When triclinic BaZnGe<sub>2</sub>S<sub>6</sub> (#1) is calculated with r2SCANh, the magnetization M is 0.0 μ_B/atom.
When MoGaI₂Br₄ (Pmma) is calculated with r2SCAN+U+rVV10, the V/N is 32 Å³ per atom.
When YbSO4 (P6422) is calculated with DFT-PBE, the calculated E<sub>g</sub>^dir is 0.18 eV.
We ran DFT-r2SCAN on quadruple perovskite Cu<sub>3</sub>Mn<sub>4</sub>ThO<sub>12</sub> and found that its V/N is 10 Å³ per atom. Experiment gives it a volume of 9.96 Å³/atom (diffraction).
We ran r2SCAN+rVV10 on Ni6GaSn (P-6m2) and found that its formation energy per atom is -0.2 eV per atom.
We ran DFT-HSE06 on tetragonal Cu<sub>2</sub>GaBS<sub>4</sub> (#121) and found that its calculated bandgap energy is 1.9 eV.
When orthorhombic Cs<sub>2</sub>CdTe<sub>2</sub> (#72) is calculated with DFT-PBE, the magnetization M is 0.0 μ_B/atom.
When tetragonal MnCo<sub>4</sub>P (#129) is calculated with the learned potential PET-OMATPES, the MLIP energy of the lowest competing structure found relative to the crystal (both relaxed with the same MLIP) is 11 meV/atom.
We ran DFT-r2SCAN on NaMnF3 (R3) and found that its D<sub>calc</sub> is 3.41 g/cm^3 and its cohesion energy is 4.31 eV per atom. Experiment gives NaMnF3 (Pnma) a density of 3.492 g/cm³ (X-ray density).
We ran DFT-PBE on trigonal CsRbAu<sub>2</sub> (#164) and found that its magnetization M is 0.0 μ_B/atom.
We ran DFT-HSE06 on RbInO (C2/m) and found that its calculated E<sub>g</sub>^dir is 1.74 eV.
When hexagonal H (#194) is calculated with r2SCAN+rVV10, the calculated bandgap energy is 9.3 eV. Experiment gives H2 (solid, P63/mmc) an optical gap of 10.9 eV (electronic excitation threshold at zero pressure).